{"compound": "trigonal Cd₂CaAs₂", "space_group": "P-3m1, No. 164", "method": "PBEsol+D3", "atomic volume [Å³ per atom]": 22.9, "measured": "volume 23.99 Å³/atom (diffraction)"}
{"compound": "gamma AlTi", "method": "MACE-MPA-0 (machine-learned potential)", "remark": "without LO-TO splitting", "top zone-centre optical mode [cm⁻¹]": 273}
{"compound": "monoclinic Na₂CO₃", "space_group": "C2/m, No. 12", "system": "biaxially strained by -1.2% in the (001) plane", "method": "PBE", "lowest zone-center optical phonon frequency (negative if imaginary) [cm⁻¹]": -80.47, "mean high-frequency relative permittivity": 2.329, "directionally averaged long-wavelength refractive index": 1.526, "measured": "unstrained Na2CO3 (C2/m): refractive index 1.535 (powder)"}
{"compound": "Pb2HgSn2Te5", "space_group": "P4mm", "system": "+2% biaxial strain in the (001) plane", "method": "r²SCAN", "remark": "doubtful: the k-mesh, or the interpolation on it, may be too coarse", "lattice constant a [Å]": 4.537}
{"compound": "Mn6AuGaC2", "space_group": "P4/mmm", "method": "PBE", "largest local spin magnetic moment μ_spin [μ_B]": 2.647}
{"compound": "orthorhombic MoRuGe₂Si₂", "space_group": "Amm2, No. 38", "method": "MACE-MPA-0 (machine-learned potential)", "lowest zone-center optical phonon frequency (negative if imaginary) [cm⁻¹]": 115.3}
{"compound": "rhombohedral CrAgSe₂", "space_group": "R3m, No. 160", "method": "LDA", "atomic volume [Å³ per atom]": 19.7, "measured": "volume 20.74 Å³/atom (300 K, diffraction)"}
{"compound": "cubic TaK₂Cl₆", "space_group": "Fm-3m, No. 225", "system": "[110] axis strained uniaxially by +2%", "method": "r²SCAN", "density of states within about 0.2 eV of the Fermi energy [states/eV per atom]": 0.846, "elastic strain energy [meV per atom]": 0.614, "uniaxial tensile stress (negative in compression) [GPa]": 0.403}
{"compound": "orthorhombic Ta₂AlC₃", "space_group": "Cmcm, No. 63", "method": "r2SCAN+rVV10", "density of states within about 0.4 eV of the Fermi energy [states/eV per atom]": 0.177}
{"compound": "antiperovskite GaMn₃C", "system": "spin-paired calculation", "method": "PW91", "density of states within about 0.4 eV of the Fermi energy [states/eV per atom]": 1.591, "ΔE vs. FM start [meV per Mn atom]": 213.1}
{"compound": "trigonal Al₃PAs₂", "space_group": "P3m1, No. 156", "system": "biaxially strained by +2.4% in the (0001) plane", "method": "PBE", "calculated E_g [eV]": 1.35}
{"compound": "rhombohedral Nb₂LiNaO₆", "space_group": "R3, No. 146", "system": "biaxially strained by -2% in the (0001) plane", "method": "PBE", "calculated E_g [eV]": 3.12}